Calculated properties

AuBiZr2O6 (gold bismuth zirconium oxide) (#123) (P = 6 GPa) was studied in SevenNet-0 (machine-learned potential), where its volume equals 14 Å³/atom.
Hf2TiNbN4 (hafnium titanium niobium nitride) (#65) ((001)-plane biaxial strain: -0.5%) was studied in SevenNet-0 (machine-learned potential), where its volume equals 11 Å³/atom.
Within PBE+D3(BJ), WMoTe4 (tungsten molybdenum telluride) (#31) ((001)-plane biaxial strain: +0.5%) is found to have a volume of 25 Å³/atom.
In2Ga2N3As (#25) was studied in PET-MAD-S 1.6 (machine-learned potential), where its volume equals 16 Å³/atom.
cubic diamond (C) was studied in PBEsol+D3(BJ), where its volume equals 6 Å³/atom. When C (Fd-3m) is measured, the volume is 5.67 Å³/atom (313 K, diffraction).
MgSiO3 (#8) was studied in SevenNet-l3i5 (machine-learned potential) (remark: doubtful: it relaxed to a cell whose proportions differ from the given one's by over 8%), where its volume equals 11 Å³/atom. As measured, MgSiO3 (Pbca) has a volume of 10.39 Å³/atom (diffraction).
Sn6As3I2Cl (#12) (P = 0.5 GPa) was studied in MACE-MPA-0 (machine-learned potential), where its volume equals 30 Å³/atom.
Within PBE+D3(BJ), W3MoS8 (tungsten molybdenum sulfide) (#44) (uniaxial strain ∥ [100]: -3%) is found to have a volume of 17 Å³/atom.
Sn5Si3 (P-43m) was studied in LDA, where its volume equals 28 Å³/atom.
Within PET-OMAD-S (machine-learned potential), face-centered cubic Cu is found to have a volume of 11 Å³/atom. In experiments on Cu (Fm-3m), the volume is 11.49 Å³/atom (180 K, diffraction).
Within PET-OMAD-S (machine-learned potential), Ge5Si (#44) ((001)-plane biaxial strain: -0.75%) is found to have a volume of 22 Å³/atom.
Within PBEsol, Be5Au (F-43m) is found to have a volume of 9 Å³/atom. In experiments on it, the volume is 9.44 Å³/atom (diffraction).